With PET-OMat-S (machine-learned potential), we obtain for Ti3Ni in Pm-3n a wavenumber of the lowest-lying optical phonon at the Brillouin zone centre (negative if imaginary) of 138.3 cm⁻¹. Calculations on the Mg-Mn-Fe-Pt compound Mg3MnFe2Pt6 in Cmmm with LDA (remark: not the ground state; doubtful: it includes the strain energy of another functional's geometry) yield an E_f of -0.43 eV atom⁻¹. With G0W0+BSE, we obtain for Rb2NaScCl6 (rubidium sodium scandium chloride) in Fm-3m (same cell size and shape as Rb2NaAlCl6) a lowest direct exciton binding energy of 1.759 eV, a photon energy of the first optically allowed exciton resonance of 6.499 eV, a lowest photon energy hν with α ≥ 10 μm⁻¹ of 6.324 eV, a reflectance R at λ = 589 nm of 6.942 % and a refractive index at 589 nm of 1.716. Calculations on RbIrS2 in R-3m with vdW-DF3-opt1 yield a calculated lowest direct band-gap energy E_dir of 1.324 eV. Calculations on La3Sb2Se in P-3m1 with PBEsol yield an E_f of -1.52 eV atom⁻¹. Calculations on the Y-Ni-In compound YNi2In in P6_3/mmc with r2SCAN yield a ρ(300 K) of 22.6 micro-ohm cm. Calculations on the Ru-Rh-Al compound RuRh3Al4 in P4/mmm with HSE12 yield an electronic density of states near the Fermi level (within about 0.2 eV) of 0.135 states/eV per atom. Calculations on LaSc2N in R-3m (on the lattice of YSc2N) with HSE06 yield an electronic density of states near the Fermi level (within about 0.2 eV) of 0.893 states/eV per atom and a ⟨vF⟩ of 3.299 10⁵ m/s. Calculations on AlTe in Fm-3m with r²SCAN+D3(BJ) yield a mass density of 5.266 g/cm³, a nearest-neighbor distance averaged over all atoms of 2.899 angstrom, an a-axis length of 5.799 angstrom and a shortest Al nearest-neighbor distance of 2.899 angstrom. Calculations on Ca2PtH4 (calcium platinum hydride) in I4/mmm with PBEsol (remark: doubtful) yield a zero-frequency electronic refractive index (directional average) of 6.296. In the lab, unstrained SrIn2O4 (Pnma) shows a volume of 13.10 Å³/atom (diffraction). Calculations on calcium ferrite-type strontium indate (biaxially strained by -3% in the (010) plane) with r2SCAN yield a V/N of 12.8 Å³/atom. Calculations on BeMg3H4F4 in C2 with PBEsol yield an E_f of -1.66 eV atom⁻¹. With PET-MAD-S 1.6 (machine-learned potential), we obtain for HgCu2GeS3Se in Cm a shear modulus (VRH average) of 26.22 GPa, a Young's modulus (Voigt–Reuss–Hill average) of 69.48 GPa, an isotropic Poisson ratio (VRH) of 0.325, a polycrystalline longitudinal elastic wave velocity vl of 4.185 km/s, a polycrystalline transverse sound velocity of 2.132 km/s and a Debye characteristic temperature from elastic data of 259.0 K. Calculations on the Ag-Cu-Ru compound Ag2CuRu in P4mm with MACE-MPA-0 (machine-learned potential) yield a shear modulus (VRH average) of 40.87 GPa, a Young's modulus (Voigt–Reuss–Hill average) of 110.0 GPa, a c11 of 199.6 GPa, a c12 of 74.26 GPa, a c13 of 98.72 GPa and a c33 of 137.4 GPa. With r2SCAN, we obtain for Ga6P5As in Pmm2 a wavenumber of the lowest-lying optical phonon at the Brillouin zone centre (negative if imaginary) of 70.67 cm⁻¹, an isotropic average of the lattice thermal conductivity tensor at 300 K of 51.61 W/mK and a mean phonon thermal conductivity κph at 300 K, excluding phonon-isotope scattering of 53.94 W/mK. Calculations on the La-In compound La3In2 in I4/mmm with r2SCAN yield a wavenumber of the lowest-lying optical phonon at the Brillouin zone centre (negative if imaginary) of 33.71 cm⁻¹.